Calculated properties

[HSE] rhombohedral VCu₃S₃Te (R3m), Bi_Te, site fraction 1/4: computed widest gap near the Fermi level = 1.196 eV, computed gap between filled and empty levels = 0.000 eV
[HISS] wurtzite-stannite ZnCu₂GeS₄: computed widest gap near the Fermi level = 2.304 eV, computed gap between filled and empty levels = 2.304 eV [measured: band gap 2.02 eV (wurtz-stannite, 300 K, indirect, average or recommended value)]
[LDA] monoclinic Ag₃PdSc₃O₈ (C2/m), V_Sc⁰ (site 2 of 2), 30 atoms/cell (remark: doubtful: the moment doesn't fit the electron count, so bands are partly filled on this k-mesh): computed widest gap near the Fermi level = 0.230 eV, computed gap between filled and empty levels = 0.000 eV
[HSE06+D3(BJ)] beta-InSe, Hg_In, site fraction 1/16: computed widest gap near the Fermi level = 0.793 eV, computed gap between filled and empty levels = 0.000 eV [measured: InSe (P63/mmc): band gap 1.34 eV (as the energy of the lowest free exciton, at 17 K, by optical absorption, on a single crystal)]